Computed values

| compound | symmetry | system | functional | remark | result | lab value |
|---|---|---|---|---|---|---|
| CaMg2Cu4 | - | (100) film, about 8 Å thick (on the ordered crystal's own axes) | DFT-r2SCAN | doubtful | electronic density of states near the Fermi level (within about 0.2 eV) 0.339 states/eV per atom | - |
| Ni3CoHf2Si4 | P-4m2 | neutral Ni antisite on the Hf site, 40-atom cell, from the pure elements | DFT-r2SCAN | - | E_form 3.5 eV | - |
| SnPb2SSe2(1 0 0) slab | Imm2 | 8.5 Å film | HSEsol | - | electron affinity 3.5 eV | - |
| ordered LiBr0.5I0.5 | Cm | Se at the Br position (site 1 of 2), 1 in 12 | DFT-r2SCAN | - | total spin magnetic moment of the cell 1 Bohr magnetons; largest local magnetic moment (spin contribution) 0.556 Bohr magnetons | - |
| Cu2YAs2(11-20) slab | P-3m1 | 8.1 Å film | DFT-HSE06 | - | work function Φ 4.6 eV | - |
| TlAcSe2(10-10) slab | R-3m | 13.0 Å film | DFT-PBEsol | - | surface energy 0.6 J/m² | - |
| HfMoN2 | Pnma | (100) surface, 13.6 Å film | DFT-PBEsol | - | work function Φ 4.4 eV | - |
| ramsdellite-type TiO2 | - | Ge at the O position (site 2 of 2), 1 in 16 | DFT-HSE06 | - | calculated largest energy gap near the Fermi level 2.337 eV; calculated HOMO-LUMO energy gap ΔEHL 0.232 eV; total spin magnetic moment of the cell 2 Bohr magnetons; largest local magnetic moment (spin contribution) 0.720 Bohr magnetons | TiO2 (TiO2(B)): band gap = 3.0 eV (n-type) |
| Hf2Zr3C2N3 | Cm | neutral N interstitial, 30-atom cell | r2SCAN+SOC | - | electronic density of states near the Fermi level (within about 0.4 eV) 0.242 states/eV per atom | - |
| Mo2WZrS8 | P-6m2 | neutral vacant S site (site 4 of 4), 36-atom cell, from the pure elements | rVV10 | - | E_form 2.5 eV | - |
| RuZr5(1 0 0) slab | C2/m | 5.1 Å film | DFT-HSE06 | - | work function Φ 3.5 eV | - |
| PdPtTe2Se2(0 1 0) slab | P21/c | 6.5 Å film | DFT-PBEsol | doubtful: this method may have relaxed the cell to another structure than the given one | IP 4.9 eV | - |
| Cr2Zr3N5(1 0 0) slab | C2/m | 13.1 Å film | DFT-PBEsol | - | surface energy 2.2 J/m² | - |
| tetragonal CuSrO2 | - | Si at the Cu position, 25% Si | DFT-PBEsol | - | electronic density of states near the Fermi level (within about 0.4 eV) 0.494 states/eV per atom | - |
| RuLa3Te2 | I4/mmm | Ba at the La position (6-fold site), 1 in 15 | DFT-r2SCAN | - | substitution energy E_sub 0.6 eV | - |
| IrSbTe(0 0 1) slab | P213 | 6.4 Å film | DFT-HSE06 | - | calculated bandgap 0.8 eV | - |
| Ga3N2P | P31m | - | DFT-r2SCAN | - | lattice constant a 5.905 Å; unit-cell parameter c 5.587 Å | - |
| Fe5C2 | C2/c | (001) surface, 9.7 Å film | DFT-r2SCAN | doubtful | surface energy 2.3 J/m² | - |
| Hf2VS4Te2 | - | neutral S vacancy (next to 1 Hf and 2 V) in a sheet, 27-atom cell | DFT-r2SCAN | - | z_max − z_min of the atomic positions 3.918 Å; average nearest-neighbor outward relaxation at the defect site 0.429 Å; maximum atomic displacement in the host lattice 0.566 Å | - |
| In3PdIr2Mg3(10-10) slab | P-62m | 13.3 Å film | DFT-r2SCAN | - | electronic density of states near the Fermi level (within about 0.2 eV) 0.401 states/eV per atom | - |
| ordered PbS0.5Te0.5 | R3m | - | DFT-HSE06 | - | calculated largest energy gap near the Fermi level 1.451 eV; calculated HOMO-LUMO energy gap ΔEHL 1.451 eV | - |
| aragonite (CaCO3) | - | (0 0 1) facet, 11.9 Å film | r2SCAN+D3(BJ) | - | surface energy 0.9 J/m² | CaCO3 (R-3c): surface energy = 0.23 J/m² (single crystal, solid-vapour) |
| CuIr4La2As3 | P-4m2 | - | HISS | - | electronic density of states near the Fermi level (within about 0.4 eV) 0.232 states/eV per atom | - |
| NiV | P4/nmm | Ag at the Ni position, 1 in 16 | DFT-PBEsol | - | electronic density of states near the Fermi level (within about 0.4 eV) 0.985 states/eV per atom | - |
| PdCa3Ba | P63/mmc | - | DFT-r2SCAN | - | ΔEf -0.3 eV per atom | - |
| Mo2FeCsO8 | P-3 | - | evGW@r2SCAN | not the ground state | calculated largest energy gap near the Fermi level 6.000 eV; calculated HOMO-LUMO energy gap ΔEHL 6.000 eV | - |
| CrInBF6 | P1 | Cu at the Cr position, 1 in 4 | DFT-PBEsol | - | substitution energy E_sub 1.2 eV | - |
| γ-InSe | - | Ta at the In position (site 2 of 2), 1 in 14 | BEEF-vdW | - | calculated HOMO-LUMO energy gap ΔEHL 0.000 eV | - |
| SnNi2Hf2(1 0 0) slab | P42/mnm | 10.5 Å film | r2SCAN+rVV10 | - | work function Φ 3.9 eV | - |
| MnRbAs | P4/nmm | - | optB88-vdW | doubtful: this method may have relaxed the cell to another structure than the given one | electronic density of states near the Fermi level (within about 0.4 eV) 0.477 states/eV per atom; largest local magnetic moment (spin contribution) 3.172 Bohr magnetons | ordered moment = 4.05 μB (powder, for Mn, 10.6 K, neutron diffraction) |
| Ga4InAs4Sb(0 1 0) slab | Cm | 8.2 Å film | DFT-r2SCAN | - | IP 5.1 eV | - |
| YScAsTe | R3m | (11-20) surface, 8.0 Å film | DFT-PBEsol | - | surface energy 1.1 J/m² | - |